Simulation summary

Y₄Fe₃O₁₂ [C2, monoclinic] | r²SCAN+U | cell volume per atom: 12.0 Å3/atom
CaY₂ThTe₆ [Pmc2₁, orthorhombic] | r²SCAN+rVV10 | cell volume per atom: 31.3 Å3/atom
MnW2O7 [R-3] | DFT-PBE | cell volume per atom: 21.8 Å3/atom
LaCuSe₂ [P2₁/c, monoclinic] | DFT-PBE | cell volume per atom: 23.6 Å3/atom; vs lab value: volume 23.06 Å³/atom (diffraction)
K₂Mn₃I₈ [R3̄m, rhombohedral] | r²SCAN+U+rVV10 | cell volume per atom: 38.9 Å3/atom
Cr4GeS8 [F-43m] | DFT-r2SCAN | cell volume per atom: 18.5 Å3/atom
indium selenide iodide [P6₃mc, hexagonal] | r²SCAN+rVV10 | cell volume per atom: 34.1 Å3/atom; vs lab value: InSeI (I41/a): volume 36.45 Å³/atom (diffraction)
Ce₃BiO₄Cl₄ [Pmm2, orthorhombic] | r²SCAN+U | cell volume per atom: 19.1 Å3/atom
Li4La3Ge4 [Immm] | r²SCAN+rVV10 | cell volume per atom: 21.3 Å3/atom; vs lab value: volume 21.33 Å³/atom (200 K, diffraction)
CsCl-type CaTl | DFT-r2SCAN | cell volume per atom: 28.7 Å3/atom; vs lab value: volume 28.47 Å³/atom (diffraction)
Li3NbSeS3 [I-43m] | HSEsol | cell volume per atom: 17.2 Å3/atom
K₃RhO₄ [I4̄2m, tetragonal] | DFT-r2SCAN | cell volume per atom: 18.3 Å3/atom
CaEuNH [R3̄m, rhombohedral] | DFT-r2SCAN | cell volume per atom: 16.5 Å3/atom
magnesium indium selenide [I4̄2m, tetragonal] | r²SCAN+rVV10 | cell volume per atom: 28.1 Å3/atom
Rb₂AgFeCl₆ [R3m, rhombohedral] | r²SCAN+U+rVV10 | cell volume per atom: 25.6 Å3/atom
Cs2KYI6 [Fm-3m] | DFT-r2SCAN | cell volume per atom: 51.0 Å3/atom
rutile NbO2 [P42/mnm] | DFT-r2SCAN | cell volume per atom: 11.8 Å3/atom; vs lab value: NbO2 (I41/a): volume 11.71 Å³/atom (diffraction)
W₃TeSe₂S₃ [Cmc2₁, orthorhombic] | r²SCAN+rVV10 | cell volume per atom: 20.5 Å3/atom
CsBi [P212121] | HSE06+D3 | cell volume per atom: 45.4 Å3/atom
Cs2PdO2 [Immm] | DFT-PBE | cell volume per atom: 21.0 Å3/atom
CuPtAsS₂ [Cmc2₁, orthorhombic] | DFT-PBE | cell volume per atom: 17.9 Å3/atom; vs lab value: volume 17.45 Å³/atom (diffraction)
α-aluminium hydride | DFT-HSE06 | cell volume per atom: 8.3 Å3/atom; vs lab value: AlH3 (Pnnm): volume 9.52 Å³/atom (293 K, diffraction)
Ca₇La₂Os [P3̄m1, trigonal] | DFT-r2SCAN | cell volume per atom: 41.7 Å3/atom
Pb2ZnF6 [Cm] | DFT-HSE06 | cell volume per atom: 15.1 Å3/atom